DFT results

Calculations on KBaSb [P63/mmc] with r²SCAN (remark: without LO-TO splitting) yield a highest Γ-point phonon frequency of 131 cm-1.

With MACE-MPA-0 (machine-learned potential), we obtain for K2SnGeTe4 [Fmm2] (remark: without LO-TO splitting) a highest Γ-point phonon frequency of 176 cm-1.

With HSE, we obtain for Ag2Zn2AlGaS6 [P1] (remark: without LO-TO splitting) a highest Γ-point phonon frequency of 474 cm-1.

With PBE0+SOC, we obtain for Al2GeS [I-42d] (ε_biax = -1% in the (110) plane) (remark: without LO-TO splitting) a highest Γ-point phonon frequency of 408 cm-1.

With PET-OMat-S (machine-learned potential), we obtain for RbMgAgTe2 [I-4m2] (remark: without LO-TO splitting) a highest Γ-point phonon frequency of 242 cm-1.

With vdW-DF3-opt2, we obtain for wurtzite CdO [P63mc] (+1.5% biaxial strain in the (10-10) plane) (remark: without LO-TO splitting) a highest Γ-point phonon frequency of 431 cm-1. In the lab, unstrained CdO (rocksalt, Fm-3m) shows a highest zone-centre phonon of 262 cm⁻¹ (infrared measurements).

Calculations on ZnCrF6 [R-3] with MACE-MPA-0 (machine-learned potential) (remark: without LO-TO splitting) yield a highest Γ-point phonon frequency of 567 cm-1.

With GGA-PBEsol, we obtain for NaLiZnS2 [P3m1] (remark: without LO-TO splitting) a highest Γ-point phonon frequency of 444 cm-1.

With r²SCAN, we obtain for YZrAs2 [R-3m] (cell parameters taken from YZrP2) (remark: without LO-TO splitting) a highest Γ-point phonon frequency of 267 cm-1.

With HISS, we obtain for hexagonal molybdenum phosphide (ε_biax = -1% in the (11-20) plane) (remark: without LO-TO splitting) a highest Γ-point phonon frequency of 448 cm-1. Measurements on unstrained MoP (P-6m2) find a highest zone-centre phonon of 409 cm⁻¹ (single crystal, Raman at room temperature).

With r²SCAN, we obtain for delta-NbNi3 (remark: without LO-TO splitting) a highest Γ-point phonon frequency of 268 cm-1.

With Stillinger-Weber (force field), we obtain for CdHg2Zn2Se5 [I-4m2] (-2% biaxial strain in the (001) plane) (remark: without LO-TO splitting) a highest Γ-point phonon frequency of 323 cm-1.